{"formula": "triclinic NaLiCdSnS3Se", "sg": "P1", "xc": "PBEsol+D3", "volume [Å³ per atom]": 24.4}
{"formula": "tetragonal Rh2AgCu3", "sg": "P4/mmm", "xc": "DFT (r2SCAN)", "volume [Å³ per atom]": 13.3}
{"formula": "monoclinic CdTlGaSe2Te2", "sg": "C2", "xc": "OFR2", "volume [Å³ per atom]": 30.9}
{"formula": "cubic Ti4O", "sg": "Pm-3m", "xc": "mBEEF", "volume [Å³ per atom]": 14.2}
{"formula": "cubic Sn3P4", "sg": "P-43m", "xc": "DFT (r2SCAN)", "volume [Å³ per atom]": 25.2}
{"formula": "W", "sg": "Pm-3n", "case": "-1.2% biaxial strain in the (110) plane", "xc": "GFN1-xTB (tight binding)", "volume [Å³ per atom]": 17.5, "measured": "unstrained W (Pm-3n): volume = 16.42 Å³/atom (diffraction)"}
{"formula": "tetragonal Zr6WPt", "sg": "I4/mmm", "xc": "hybrid DFT (HSE06)", "volume [Å³ per atom]": 20.7}
{"formula": "tetragonal HfTi2Ga", "sg": "P4/mmm", "xc": "DFT (LDA)", "volume [Å³ per atom]": 16.3}
{"formula": "rhombohedral SrAu2In", "sg": "R-3m", "xc": "SevenNet-0 (machine-learned potential)", "volume [Å³ per atom]": 26.2}
{"formula": "Hf2ZrTiO8", "sg": "I-42m", "xc": "DFT (PBEsol)", "volume [Å³ per atom]": 10.7}
{"formula": "orthorhombic ScZnGaAl", "sg": "Pmmm", "xc": "r2SCAN+SOC", "volume [Å³ per atom]": 16.6}
{"formula": "LaRuGe", "sg": "P4/nmm", "xc": "r2SCAN+rVV10", "volume [Å³ per atom]": 21.8}